PBEsol predicts that monoclinic Cu2 In1 O4 Sc1 [C2/m, #12] (-1.5% biaxial strain in the (001) plane) has a lattice constant a of 11.38 Å, a lattice constant b of 3.204 Å, a lattice constant c of 5.731 Å, a density of 5.623 g/cm³, a mean distance to the nearest neighbour of 1.884 Å and a shortest distance from O to its first shell of neighbours of 1.800 Å.

PBE predicts that a nanosheet of silver difluoride has a work function of 7.08 eV.

PBE predicts that tetragonal Al1 In1 P2 [P4̄m2, #115] has a volume of 23.4 Å³ per atom.

PBE predicts that HfTiO4 [I-4m2] has a calculated smallest direct gap of 2.476 eV.

PBEsol gives SrSi2 [P4132] (-4.5% biaxial strain in the (111) plane) an energy relative to the unstrained cell of 45.93 meV/atom and a mean in-plane stress, positive in tension of -7.445 GPa.

PBE+D3(BJ) gives trigonal Mo2 Re1 S8 W1 [P3m1, #156] (+0.75% biaxial strain in the (0001) plane) a lattice constant a of 3.171 Å, a lattice constant c of 23.93 Å, a density of 6.520 g/cm³, a mean distance to the nearest neighbour of 2.403 Å, a shortest distance from Mo to its first shell of neighbours of 2.404 Å and a longest distance from Mo to its first shell of neighbours of 2.406 Å.

PBEsol predicts that rhombohedral Al3 As2 Ga1 Sb2 [R3m, #160] has a shear modulus (Hill average) of 31.78 GPa, a Young's modulus (Hill average) of 80.89 GPa, an elastic constant C11 of 104.5 GPa, an elastic constant C12 of 38.69 GPa, an elastic constant C13 of 32.20 GPa and an elastic constant C33 of 119.2 GPa.

In the lab, CdS (F-43m) shows a volume of 24.81 Å³/atom (diffraction). PBE gives cubic cadmium sulphide [F4̄3m, #216] a volume of 26.0 Å³ per atom.

PBEsol gives hexagonal N2 Ti1 Zr1 [P6̄m2, #187] (started as P-6m2) (remark: doubtful) a mean Fermi velocity of 4.263 10⁵ m/s.

SCAN predicts that tetragonal Bi1 O6 Pb2 Ta1 [P4/mmm, #123] (remark: doubtful) has a density of states within about 0.2 eV of the Fermi level of 0.173 states/eV per atom.

PET-OMat-S (machine-learned potential) predicts that monoclinic HZO [P2₁/m, #11] (-1% uniaxial strain along [100]) has a volume of 11.3 Å³ per atom.

RPBE predicts that cubic manganese nickel nitride [Pm3̄m, #221] (remark: doubtful) has an energy of formation of -0.14 eV per atom.